Simulation summary

compound & space group & functional & result & experiment \\
\hline
tetragonal SrIr4Ga2Ge4 (strontium iridium gallium germanide) & #121 & DFT (r2SCAN) & bulk elastic modulus 152 GPa & - \\
KLiS2O7 & P-1 & DFT (r2SCAN) & electron m* at 4° relative to the a–b plane normal 0.51 m_e; effective mass of electrons at an angle of 3° to the crystallographic b axis 0.71 m_e; electron effective mass at 2° from the normal to the bc plane 0.73 m_e & - \\
monoclinic Mn2I3Cl & #12 & hybrid DFT (HSE06) & theoretical bandgap energy 3.4 eV & - \\
Sr2YTaO6 & Fm-3m & DFT (r2SCAN) & volume 15 Å³ per atom & Sr2YTaO6 (P21/c): volume = 14.04 Å³/atom (293 K, diffraction) \\
tetragonal Ge5AsTe4 & #139 & r²SCAN+rVV10 & density of states at the Fermi energy including spin-orbit interaction 0.41 per eV per atom & - \\
monoclinic Na3Ni(CO3)(PO4) & #11 & r²SCAN+U & Vzz(P) -0.21 ×10²¹ V/m²; quadrupole asymmetry parameter for phosphorus 0.93 & - \\
orthorhombic CuAlHfS4 (copper aluminum hafnium sulfide) & #74 & DFT (r2SCAN) & 11 component of the elastic stiffness tensor in Voigt notation 159 GPa; 12 component of the elastic stiffness tensor in Voigt notation 44.7 GPa; 13 component of the elastic stiffness tensor in Voigt notation 75.7 GPa; 22 component of the elastic stiffness tensor in Voigt notation 171 GPa; 23 component of the elastic stiffness tensor in Voigt notation 66.3 GPa; 33 component of the elastic stiffness tensor in Voigt notation 126 GPa & - \\
orthorhombic Fr3MnO4 (francium manganese oxide) & #44 & hybrid DFT (HSE06) & theoretical lowest direct bandgap 3.80 eV; theoretical band gap including spin-orbit coupling 3.75 eV & - \\
MnW2Se2S4 & Pc & r²SCAN+rVV10 & shortest Mn–Se distance 2.41 angstrom; shortest W–S distance 2.42 angstrom & - \\
Sr2PtSi2 & C2/m & DFT (r2SCAN) & ħω_p 3.42 eV; Fermi velocity vF (rms) 4.83 ×10⁵ m/s; product of resistivity and mean free path 21.9 ×10⁻¹⁶ Ω m²; ωp,min 1.81 eV; maximum plasma frequency 4.32 eV; resistivity × MFP along the best axis 13.6 ×10⁻¹⁶ Ω m² & - \\
YMgCu2 & Amm2 & DFT (r2SCAN) & reflectivity (450 nm) 53 %; reflectivity (550 nm) 61 %; reflectivity (633 nm) 69 %; reflectivity (650 nm) 70 % & - \\
MnNi3Zn2 & P4/mmm & DFT (r2SCAN) & μ_Mn 3.66 μB & - \\